{"compound": "TaAg", "space_group": "P4/nmm", "system": "(001) surface, 18.1 Å film", "method": "r²SCAN+rVV10", "remark": "doubtful: it includes the strain energy of another functional's geometry", "surface energy [J/m^2]": 4.34}
{"compound": "NaLiZn3Te4", "space_group": "P-43m", "method": "SevenNet-0 (machine-learned potential)", "arithmetic mean of the Voigt and Reuss shear moduli [GPa]": 12.79, "aggregate Young's modulus Y (VRH) [GPa]": 33.71, "elastic constant C11 [GPa]": 45.70, "elastic constant C12 [GPa]": 23.28, "elastic constant C44 [GPa]": 13.97, "Γ-point frequency of the computational cell's topmost phonon branch [1/cm]": 301.4}
{"compound": "RuRhO4", "space_group": "P21/c", "system": "(001) surface, 7.7 Å film", "method": "PBE", "surface energy [J/m^2]": 1.31}
{"compound": "CuPt-ordered Ga2PAs", "space_group": "R3m", "system": "(11-20) surface, 5.9 Å film", "method": "PBE0@PBE", "conduction band minimum below the vacuum level [eV]": 4.38}
{"compound": "InGa2PSb2", "space_group": "Imm2", "system": "(010) surface, 6.4 Å film", "method": "PBE+D3", "electron work function [eV]": 4.38}
{"compound": "TiB", "space_group": "Pnma", "system": "(001) surface, 9.1 Å film", "method": "PBEsol", "average DOS within approximately ±0.2 eV of the Fermi level [states/eV per atom]": 0.726}
{"compound": "Zr3Ti3V2C4N4", "space_group": "P2/m", "method": "PBE", "mean interatomic distance between titanium and its 6 nearest neighbouring atoms [Å]": 2.214, "mean interatomic distance between zirconium and its 6 nearest neighbouring atoms [Å]": 2.234}
{"compound": "Si2CGe", "space_group": "P3m1", "system": "(11-20) surface, 6.8 Å film", "method": "PBEsol", "mean nearest-neighbor separation [Å]": 1.990, "slab thickness between the outermost nuclei [Å]": 6.762, "shortest interatomic distance [Å]": 1.820}
{"compound": "sillimanite (Al2SiO5)", "system": "Cd_Al defect (6-fold site), 1 in 8", "method": "r2SCAN", "theoretical largest energy gap near the Fermi level [eV]": 4.668, "theoretical E_LUMO − E_HOMO [eV]": 0.017, "measured": "undoped Al2SiO5 (Pnma): band gap = 9.1 eV (single crystal, XPS valence edge plus core-level electron energy loss onset)"}
{"compound": "cadmium dichloride", "space_group": "P-4m2", "system": "In_Cd defect, 1 in 8", "method": "HSE06", "theoretical largest energy gap near the Fermi level [eV]": 2.747, "theoretical E_LUMO − E_HOMO [eV]": 0.755, "net μ_spin per cell [μB]": 1, "maximum site-projected spin moment [μB]": 0.260, "measured": "undoped CdCl2 (phase not stated): band gap = 6.7 eV (35 K, approximate, onset of interband transition above exciton peak, reflectance)"}
{"compound": "MgCd2Zn2Te5", "space_group": "R3m", "system": "(11-20) surface, 6.7 Å film", "method": "PBEsol", "ionization potential [eV]": 5.32}
{"compound": "Na2TaVO6", "space_group": "R3", "method": "PBE+U", "remark": "doubtful", "harmonic mean of the directional hole effective masses [m₀]": 2.214}
{"compound": "dibismuth tritelluride", "space_group": "R-3m", "system": "sheet, 2 layers", "method": "HSE06@PBE", "conduction band minimum below the vacuum level [eV]": 4.21, "measured": "Bi2Te3 (R-3m): electron affinity = 5.2 eV"}
{"compound": "wurtzite ZnTe", "space_group": "P63mc", "system": "(10-10) surface, 7.5 Å film", "method": "PBE0@PBE", "ionization potential [eV]": 6.18, "measured": "ZnTe (cubic): ionisation energy = 5.76 eV (298 K, photoelectric threshold)"}
{"compound": "Ti4CN3", "space_group": "C2/m", "system": "(010) surface, 4.5 Å film", "method": "PET-OMat-S (machine-learned potential)", "surface energy [J/m^2]": 3.02}
{"compound": "NaCl-type indium(II) selenide(110) surface", "system": "6.3 Å film", "method": "PBE", "mean nearest-neighbor separation [Å]": 2.868, "slab thickness between the outermost nuclei [Å]": 4.067, "shortest interatomic distance [Å]": 2.820}